Within DFT-HSE06, MgCdSi2Sb2As2 (C2) is found to have a density of 4.547 g/cm³, a mean distance to the nearest neighbour of 2.504 Å, a lattice constant a of 8.650 Å, a lattice constant b of 11.38 Å, a lattice constant c of 6.057 Å and a β of the conventional cell of 134.1 °.
Within DFT-r2SCAN, galena (lead(II) sulfide) (uniaxial strain ε = -0.5% along [110]) is found to have a volume of 26.6 Å³ per atom. Experiment gives unstrained PbS (Fm-3m) a volume of 25.86 Å³/atom (120 K, diffraction).
Within PBEsol+DMFT, VNi5 (No. 65) is found to have a largest lasting moment of a d shell in the paramagnet of 0.201 μB, a largest instantaneous moment of a d shell of 1.893 μB and a mass enhancement of the quasiparticles of 1.529.
Zr5ScC3 (No. 8) was studied in DFT-r2SCAN, where its mean distance from Sc to its 3 nearest neighbours equals 2.311 Å and its mean distance from Zr to its 3 nearest neighbours equals 2.292 Å.
SrCaRh4Sn4 (No. 65) (+3% axial strain along [001] at fixed cross-section) was studied in DFT-r2SCAN (remark: without LO-TO splitting), where its top optical phonon equals 219 cm⁻¹.
CuAl (No. 221) (biaxial ε∥ = +1.6%, (001) plane) was studied in DFT (LDA) (remark: doubtful), where its energy relative to the unstrained cell equals -4.472 meV/atom.
Na2TiTeO6 (No. 225) was studied in mBEEF, where its onset of strong absorption (10 per μm) equals 3.550 eV, its reflectance at 589 nm equals 14.35 %, its refractive index at 589 nm equals 2.220, its extinction coefficient at 589 nm equals 0.000, its refractive index at 193 nm equals 1.609 and its extinction coefficient at 193 nm equals 0.754.
Within DFT-r2SCAN, ordered Si0.5Ge0.125Sn0.375 (No. 3) (+2.4% axial strain along [001] at fixed cross-section) (remark: without LO-TO splitting) is found to have a top optical phonon of 406 cm⁻¹.